Ga₂TeSe, 2D sheet | DFT (LDA) (remark: doubtful) | CBM depth below vacuum: 4.0 eV
CsCl-type MgPd in No. 221, uniaxial strain ε = +3% along [001] | EAM (force field) | mean atomic volume: 18 A^3/atom [measured: unstrained MgPd (Pm-3m): volume = 15.78 Å³/atom (diffraction)]
Sc3AlB2N6 in Cm | PET-OMAD-S (machine-learned potential) | mean atomic volume: 12 A^3/atom
hcp Co in P63/mmc, +2.4% biaxial strain in the (0001) plane | MEAM (force field) | lowest zone-center optical phonon frequency (negative if imaginary): 162.3 cm^-1
Cs₂Sc₂SO₃ in No. 166 | DFT (LDA) | bulk modulus: 55 GPa
Zr₂As₂S in No. 194 | DFT-PBE | mean atomic volume: 25 A^3/atom
Mg₃P₂ in No. 164 | GW (G0W0@LDA) | theoretical smallest valence-to-conduction band gap at the same k-point: 2.494 eV [measured: Mg3P2 (Ia-3): band gap = 1.6 eV (approximate value)]
4H-SiC in P63mc, +2% uniaxial strain along [11-20] | RPBE+D3 | mean atomic volume: 11 A^3/atom [measured: unstrained SiC (R3m): volume = 10.33 Å³/atom (diffraction)]
WMoS₂Se₂ in No. 187 | DFT-r2SCAN | effective mass of electrons: 0.63 m_0
Li₃As₂SbO₆ in No. 12 | DFT-PBE | heat of formation: -1.2 eV atom⁻¹
In₄ClSe₂S in No. 8 | DFT-PBE | avg. NN distance at the Cl site (2 neighbors): 2.696 Å
wurtzite SiGe in P63mc | Tersoff (force field) | total energy with respect to the Cm structure: 1.38 meV per atom
BaHfGe₂Cl in No. 9, uniaxial strain ε = -2.4% along [100] | DFT-PBEsol | mean atomic volume: 25 A^3/atom
ZrN in No. 194 | MACE-MPA-0 (machine-learned potential) (remark: without LO-TO splitting) | highest phonon wavenumber at q = 0 (without LO–TO splitting): 601 cm^-1
ZnSiN₂ in No. 160, +1.6% (0001) biaxial strain | PET-MAD-S 1.6+D3(BJ) (machine-learned potential) | lowest zone-center optical phonon frequency (negative if imaginary): 184.2 cm^-1
Ba₂ScNbO₆ in No. 225, at the lattice parameters of Ba₂YNbO₆ | BLYP | theoretical electronic band gap: 2.4 eV